Computed values

Ag1 In3 Sb2 Se2 (space group P-4m2) / MACE-MPA-0 (machine-learned potential) / lowest optical phonon at the zone centre (negative if imaginary) 30.72 cm⁻¹
La1 Lu2 O6 Y1 (space group P4/mmm) / DFT-HSE06 / calculated band gap 2.98 eV
B4 Ga1 P5 (space group R3m), (0001) biaxial strain, ε∥ = -1.5%, ε⊥ = 0 / PET-OMat-S (machine-learned potential) / energy relative to the unstrained cell 5.630 meV/atom / mean in-plane stress, positive in tension -4.688 GPa
NiRuF6 (space group P312), -2% uniaxial strain along [1-100] / DFT-r2SCAN / volume 11.5 Å³/atom
La1 Nb1 O4 (space group I41/amd), keeping the LuNbO4 lattice / DFT-r2SCAN / mean distance to the nearest neighbour 1.882 Å / mean distance from the La site to its 8 nearest neighbours 2.388 Å
SrTaNO2 (space group Ima2), -3% biaxial strain in the (001) plane / DFT-r2SCAN / energy relative to the unstrained cell 33.81 meV/atom / mean in-plane stress, positive in tension -13.21 GPa
zinc-blende MgSe (space group F-43m), +1.12% shear, axes [001] and [110] / PBEsol+D3(BJ) / hole mass (harmonic mean over directions) 0.496 m_e / energy relative to the unstrained cell 0.217 meV/atom / shear stress 0.240 GPa
Cd3 Se3 Sn2 Te2 (space group R-3m) / PET-MAD-S 1.6 (machine-learned potential) / bulk modulus 53 GPa
Ba3 P1 Sb2 (space group P-62m) / DFT-HSE06 (remark: doubtful: it includes the strain energy of another functional's geometry) / formation energy -1.16 eV/atom
p-chloranil (C6Cl4O2), P = 1.5 GPa / HSE06+D3(BJ) (remark: without LO-TO splitting) / highest zone-center phonon 1784 cm-1 [experiment: C6Cl4O2 (P21/c) at ambient pressure: highest zone-centre phonon = 1690 cm⁻¹ (powder, FTIR absorption)]
C26H26S2 (space group P-1), P = 2 GPa / r²SCAN+rVV10 / electron effective mass 2.56 m_e
hexagonal BaTiSe3, ε = +2% along [0001], all other strain components zero / DFT-r2SCAN / mean distance to the nearest neighbour 2.762 Å / shortest distance from Ba to its first shell of neighbours 3.542 Å / longest distance from Ba to its first shell of neighbours 3.700 Å
K1 Np2 Se6 (space group Immm) / PBEsol+SOC / largest spin moment on one atom 2.855 μB / largest orbital moment on one atom, in size 2.682 μB
Cs1 Pb1 Sb1 (space group P63mc) / DFT-PBEsol (remark: doubtful) / electron effective mass 0.31 m_e
Al2 Ta5 W1 (space group P-4m2) / DFT-r2SCAN / volume 17.0 Å³/atom
ScPd2Ni (space group P4/mmm), spins ferromagnetic / DFT-r2SCAN (remark: doubtful: it includes the strain energy of another functional's geometry) / formation energy -0.68 eV/atom